r²SCAN+rVV10 gives LiYZr2N4 (#166) a cell volume per atom of 12.4 Å³ per atom.
DFT-r2SCAN gives CrRuAl3 (Pm-3m) a cell volume per atom of 14.5 Å³ per atom.
r²SCAN+rVV10 predicts that CdGaAsO (P-3) has a cell volume per atom of 21.3 Å³ per atom.
r²SCAN+rVV10 gives PdCrSe3 (P21/m) a cell volume per atom of 19.6 Å³ per atom.
r²SCAN+rVV10 gives NiRh2Sb3 (#194) a cell volume per atom of 19.4 Å³ per atom.
r²SCAN+rVV10 gives La2CoTiS5 (#99) a cell volume per atom of 21.8 Å³ per atom.
r²SCAN+U predicts that Ti11V13O54 (#2) has a cell volume per atom of 18.4 Å³ per atom.
DFT-r2SCAN predicts that Ca2OSe (#63) has a cell volume per atom of 21.0 Å³ per atom.
DFT-r2SCAN gives MgRu (#1) a cell volume per atom of 15.9 Å³ per atom.
DFT-r2SCAN gives Sc4Mg3Ag3 (#123) a cell volume per atom of 20.9 Å³ per atom.
r²SCAN+rVV10 predicts that Co2RuSb4 (#139) has a cell volume per atom of 18.8 Å³ per atom.
DFT-r2SCAN predicts that In3Ti2N5 (P3) has a cell volume per atom of 13.7 Å³ per atom.
DFT-r2SCAN gives WNF (#14) a cell volume per atom of 12.4 Å³ per atom.
r²SCAN+rVV10 predicts that SeO2 (selenium dioxide) (#64) has a cell volume per atom of 17.5 Å³ per atom. Experiment gives SeO2 (P42/mbc) a volume of 14.75 Å³/atom (286 K, diffraction).
DFT-r2SCAN predicts that BaSc2Sn3 (I4/mmm) has a cell volume per atom of 30.5 Å³ per atom.
DFT-r2SCAN gives Sr4ZnFeN4 (#12) a cell volume per atom of 20.2 Å³ per atom.